DFT results

MACE-MPA-0 (machine-learned potential) run on SnSiO4 (space group F-43m) finished: isotropic shear modulus μ (Hill approximation) = 25.42 GPa, Young's modulus (Voigt–Reuss–Hill average) = 70.35 GPa, elastic stiffness constant C11 = 117.0 GPa, elastic stiffness constant C12 = 92.66 GPa, elastic stiffness constant C44 = 41.38 GPa, Poisson's ratio (Voigt–Reuss–Hill average) = 0.384
PBE+D3(BJ) run on ZrGeTe4 (space group Cmc2_1) finished: lattice parameter a = 3.957 Å, length of lattice vector b = 15.63 Å, c-axis lattice parameter = 10.90 Å, ρ_calc = 6.639 g cm⁻³, mean nearest-neighbour (NN) spacing = 2.739 Å; vs expt.: a = 3.979, b = 15.93, c = 10.996 Å (150 K, diffraction, on the paper's own axes)
r²SCAN+rVV10 run on NbFe6Ge6 (space group P6/mmm), opposite spins on successive (0001) layers (remark: doubtful: it includes the strain energy of another functional's geometry) finished: total energy with respect to the ferromagnetically initialised solution = -31.29 meV per Fe atom
DFT-PBEsol run on rock salt MgS, under 5 GPa pressure (remark: without LO-TO splitting) finished: top zone-centre optical mode = 296 cm-1; vs expt.: MgS (Fm-3m) at ambient pressure: highest zone-centre phonon 240 cm⁻¹ (infrared spectroscopy)
SevenNet-l3i5 (machine-learned potential) run on Cu2NCl (space group P-4m2) (remark: doubtful: it relaxed to a cell whose proportions differ from the given one's by over 8%) finished: formation energy per atom = 0.29 eV per atom
DFT-r2SCAN run on SrTiO3 (space group P4mm), biaxial ε∥ = -0.8%, (001) plane finished: atomic volume = 11.9 Å^3/atom; vs expt.: unstrained SrTiO3 (Pm-3m): volume 11.91 Å³/atom (diffraction)
DFT-r2SCAN run on Ta2O5 (space group Cmmm), started as P2/m (remark: without LO-TO splitting) finished: top zone-centre optical mode = 858 cm-1
DFT-PBE run on Ta2AuAg (space group Pmmm) finished: formation energy per atom = 0.16 eV per atom
DFT-PBEsol run on KAs4O6I (space group P6/mmm) finished: lowest zone-centre optic mode frequency (negative when imaginary) = 38.67 cm-1
DFT-PBEsol run on MgGeSi2P4 (space group I-4) finished: lattice parameter a = 5.889 Å, c-axis lattice parameter = 9.266 Å, ρ_calc = 2.863 g cm⁻³, mean nearest-neighbour (NN) spacing = 2.322 Å
DFT-PBE run on Cr3Pd7Au2 (space group Pmmn) finished: lattice parameter a = 5.577 Å, length of lattice vector b = 13.72 Å, c-axis lattice parameter = 4.845 Å
DFT-HSE06 run on Mo3VS7Se (space group P3m1) finished: total magnetic moment per atom = 0.09 μB/atom
DFT (LDA) run on Ta2WMoSe8 (space group Pmm2), biaxial ε∥ = +3.6%, (010) plane (remark: doubtful) finished: average DOS within approximately ±0.4 eV of the Fermi level = 0.462 states/eV per atom
r²SCAN+D3(BJ) run on InBN2 (space group R3) finished: atomic volume = 12.2 Å^3/atom
PBE+D4 run on antifluorite Li2Te finished: electron band mass = 0.35 m_e
GW (G0W0 from LDA) run on cubic BaZrO3 (space group Pm-3m), biaxial ε∥ = +1.6%, (110) plane finished: theoretical energy band gap = 4.54 eV; vs expt.: unstrained BaZrO3 (Pm-3m): band gap 4.97 eV (powder, 295 K, diffuse reflectance)